First-principles data

| formula | space group | case | theory | remark | calculated bandgap energy [eV] | experiment |
|---|---|---|---|---|---|---|
| cadmium(II) fluoride | - | ultrathin sheet | LDA | - | 3.70 | - |
| zinc monoarsenide | Pbca, #61 | - | PBE+D3(BJ) | doubtful: the k-points may have missed a band edge, or a crossing of bands | 0.34 | band gap 0.9 eV (diffuse reflectance) |
| AlInO3 | R3c | -3% uniaxial strain along [11-20] | HSE06@PBE | - | 4.31 | - |
| Mg3Zn2Cd3Se8 | Pm, #6 | same cell size and shape as Mg3Zn2Cd3S8 | PBE | - | 1.01 | - |
| Sc2InAlN4 | P3m1, #156 | - | PBE0 | - | 3.52 | - |
| Ca3GeS | Imma | -1.5% uniaxial strain along [010] | HSE06@PBE | - | 1.00 | - |
| CdCl2-type CoCl2 | R-3m | - | rev-vdW-DF2 | doubtful: the gap is so narrow that the bands may be crossed or inverted | 0.11 | optical gap 3.35 eV (single crystal, charge-transfer absorption edge) |
| BaPbTi2O6 | Pmm2, #25 | ε_biax = +3% in the (100) plane, all other strains zero | r²SCAN | doubtful: it relaxed to a cell whose proportions differ from the given one's by over 8% | 2.41 | - |
| SrCd2As2 | P-3m1, #164 | - | HSE06@PBE | - | 0.91 | - |
| PtFe5 | P-3m1, #164 | same cell size and shape as PtCu5 | r²SCAN | - | 0.00 | - |
| Sb2Sr2CaFe2O8 | I4/mmm, #139 | - | optB88-vdW | - | 0.00 | - |
| VTaSe4 | P-6m2, #187 | (0001)-plane biaxial strain: -1% | r²SCAN | - | 0.00 | - |
| LaRe3Si2 | P6/mmm | - | LDA | - | 0.00 | - |
| PtNi3 | C2/m, #12 | - | r²SCAN | - | 0.00 | - |
| Mg6CdZnO8 | P4/mmm, #123 | ε_biax = +1.5% in the (001) plane, all other strains zero | HSE06@PBE | - | 2.78 | - |
| Cs2Au2Br3Cl3 | Fmm2, #42 | - | SCAN | - | 0.89 | - |
| ScBi2GaO6 | R-3, #148 | (0001)-plane biaxial strain: -3% | HSE06 | - | 3.60 | - |
| ScAl3O6 | R3, #146 | - | LAK | - | 6.03 | - |
| Fe4Ni | I4/mmm, #139 | - | PBE | - | 0.00 | - |
| nitratine (sodium nitrate) | R-3c, #167 | - | PBEsol | - | 3.05 | - |
| YSc6InN8 | Cmmm, #65 | (001)-plane biaxial strain: +3% | r²SCAN | - | 0.75 | - |
| NaCl-type rubidium iodide | - | - | HSE06+D4 | - | 4.75 | band gap 6.3 eV (rock salt, mostly low-temperature values) |
| H2ZrTeO6 | R-3, #148 | - | HSE06@PBE | - | 4.62 | - |
| Ni2GeSi | Pmc2_1, #26 | (001)-plane biaxial strain: -3% | PBEsol | - | 0.00 | - |
| CaCuP | P63/mmc | -0.5% biaxial strain in the (0001) plane | r²SCAN | - | 0.00 | CaCuP (hexagonal, planar Cu-P sheets, P63/mmc): band gap 0.9 eV (film, optical transmission and reflection) |
| Pt3GeSi | Cmcm, #63 | (001)-plane biaxial strain: -1% | PBE | - | 0.00 | - |
| Ba2SnO4 | Pnma | at 6 GPa | HSEsol | - | 4.47 | - |
| beryllium carbide | Fm-3m, #225 | - | r²SCAN | - | 1.52 | - |
| In2SbBi | P2_1/m, #11 | (001)-plane biaxial strain: +2.4% | LDA | - | 0.00 | - |
| ilmenite-type lithium metaarsenate | - | - | HSE06@PBE | - | 5.47 | - |
| HfTi3V2N6 | Pmm2, #25 | - | LDA | - | 0.00 | - |
| Ag2LiScCl6 | Fm-3m, #225 | at a pressure of 6 GPa | HSE06 | - | 3.05 | - |